Calculated properties

Within PBEsol+D3, a sheet of 4H-SnS2 [P63mc] (2 layers) (remark: doubtful) is found to have an ionization potential of 6.55 eV. Experimentally, SnS2 (P-3m1) has an ionisation energy of 6.44 eV (single crystal, 300 K, slight surface contamination, possible band bending, XPS).
Within DFT-PBEsol, the (11-20) surface of In2GaAs3 [P3m1] (4.2 Å film) is found to have an ionization potential of 5.18 eV.
Within LAK, the (001) monoclinic Al₄GeO₈ surface [C2/m] (thickness t = 7.6 Å) is found to have an ionization potential of 6.90 eV.
The (100) surface of CaMnO3 [Pnma] (7.9 Å film) was studied in DFT-PBEsol (remark: not the ground state), where its ionization potential equals 5.47 eV.
Within SCAN, the (001) surface of rock-salt PbSe [Fm-3m] (18.3 Å film) is found to have an ionization potential of 4.56 eV.
the (100) orthorhombic Ga₅P₄As surface [Imm2] (thickness t = 3.9 Å) was studied in DFT (r2SCAN), where its ionization potential equals 5.81 eV.
Within DFT (LDA), a sheet of α-GeSe [Pnma] (2 layers) is found to have an ionization potential of 4.77 eV. In the lab, GeSe (orthorhombic layered, Pnma) shows an ionisation energy of 5.48 eV (XPS).
Within DFT (LDA), sulfur replacing iodine (site 2 of 3) in a sheet of Mg₄I₃Br₅ (16.7% S doping) is found to have an ionization potential of 6.59 eV.